| formula | space group | theory | mean atomic volume [Å3/atom] | measured |
|---|---|---|---|---|
| tetragonal Eu₂ZnGe₂OS₆ | P4̄2₁m, No. 113 | optB86b-vdW | 22.1 | - |
| iridarsenite (IrAs₂) | - | BEEF-vdW | 18.3 | volume = 17.34 Å³/atom (diffraction) |
| half-Heusler HfCoSb | F4̄3m, No. 216 | PBE+D3 | 18.1 | - |
| YAg2 | I4/mmm | PET-OMATPES (a learned potential that was trained on r2SCAN), at its own relaxed structure and not DFT's | 21.2 | - |
| triclinic CsCuS₆ | P1̄, No. 2 | PBE0 | 28.2 | volume = 25.24 Å³/atom (diffraction) |
| delta-AlO(OH) | Pmn2₁, No. 31 | PBE+D3 | 7.1 | volume = 7.05 Å³/atom (diffraction) |
| trigonal CaMg₂Bi₂ | P3̄m1, No. 164 | HSEsol | 29.4 | volume = 29.76 Å³/atom (diffraction) |
| Ba3MgSb2O9 | P63/mmc | r2SCAN | 14.3 | volume = 14.21 Å³/atom (diffraction) |
| hcp Co | P63/mmc | PBEsol, at 300 K with vibrations, on the crystal relaxed again in that | 10.5 | volume = 11.07 Å³/atom (diffraction) |
| monoclinic KClO3 | P21/m | vdW-DF2 | 17.9 | volume = 17.05 Å³/atom (diffraction) |
| BaCuSF | P4/nmm | r2SCAN | 19.0 | - |
| trigonal (NH₄)₆Sb₄(SO₄)₃F₁₂ | P3, No. 143 | PBEsol | 10.5 | - |
| wurtzite CdSe | P63mc | PBE0 | 29.0 | volume = 28.05 Å³/atom (diffraction) |
| Os2Si3 | Pbcn | PBE0 | 13.8 | volume = 13.74 Å³/atom (diffraction) |
| cubic Ag₇AsS₆ | P2₁3, No. 198 | PBEsol | 19.8 | volume = 20.52 Å³/atom (diffraction) |
| orthorhombic AlOCl | Pmmn, No. 59 | r2SCAN | 15.4 | volume = 16.71 Å³/atom (diffraction) |